Computed values

Formula & Symmetry & Case & Theory & Result & experiment \\
\hline
wurtzite ZnO & - & at 2.5 GPa & PBE & mean electron effective mass 0.16 m_e & ZnO (P63mc) at ambient pressure: electron mass 0.26 m_e \\
WC-type MoC & - & at 2.5 GPa & PBE & calculated band gap 0.00 eV & MoC (NaCl type, Fm-3m) at ambient pressure: band gap 0 eV (a metal, no gap) \\
tetragonal Ni2ZrSi2 & I4/mmm & - & PET-OMAD-S (machine-learned potential) & bulk modulus 167 GPa & - \\
cubic Li3Sb & - & +0.8% uniaxial strain along [110] & MACE-MPA-0 (machine-learned potential) & volume 17.7 Å³/atom & unstrained Li3Sb (Fm-3m): volume 17.64 Å³/atom (diffraction) \\
trigonal SiC & P3m1 & - & PBEsol & bulk modulus 206 GPa & SiC (phase not stated): bulk modulus 226 GPa (ceramic, ultrasonic pulse-echo) \\
Ge-I & - & +0.75% biaxial strain in the (001) plane & PBEsol & volume 23.0 Å³/atom & unstrained Ge (Fd-3m): volume 22.64 Å³/atom (298 K, diffraction) \\
tetragonal In2NP & P-4m2 & - & PBEsol & formation energy 0.03 eV/atom & - \\
tetragonal CaCdO2 & P4/mmm & - & PBE & volume 13.8 Å³/atom & - \\